At the GW (G0W0@r2SCAN) level, In3P2Sb (Cmc21) shows a theoretical E_gap of 0.65 eV.
According to HISS, a (112̄0) slab of 2H-CuYO₂ (3.5 Å thin film) has an electron affinity χ of 1.89 eV.
At the SCAN+rVV10 level, a (100) slab of Ag₂LaSi₂ (I4/mmm) (6.4 Å thin film) (remark: doubtful) shows a D(E) averaged from about 0.2 eV below to about 0.2 eV above EF of 0.436 states/eV per atom.
At the DFT (PBEsol) level, InLaCa₂S₄ (P2/m) shows a compression modulus of 52 GPa.
According to hybrid DFT (HSE06), Pb substituting for In (6-fold site) in Ba2In2O5 (Ima2) (1 in 8) (remark: doubtful: the moment doesn't fit the electron count, so bands are partly filled on this k-mesh) has a theoretical widest gap in the density of states around EF of 0.886 eV, a theoretical occupied-unoccupied gap of 0.000 eV, a net spin magnetic moment per cell of 0.750 μ_B and a maximum local spin moment of 0.146 μ_B. In experiments on Ba2In2O5 (Ima2), the optical gap is 2.94 eV (at an unstated temperature, by diffuse reflectance spectroscopy, on a polycrystal).
According to EV93, a (110) slab of InCsBr₃ (Fm3̄m) (16.1 Å thin film) has an ionization energy of 5.11 eV.
According to DFT (r2SCAN), a neutral V-on-Ge antisite in V6WGe (Pm-3) (32-atom cell) has a D(E) averaged from about 0.4 eV below to about 0.4 eV above EF of 0.947 states/eV per atom.
At the PET-OMat-S+D3(BJ) (machine-learned potential) level, SnAg₂BaS₂Se₂ (C2) shows a heat of formation of -0.79 eV atom⁻¹.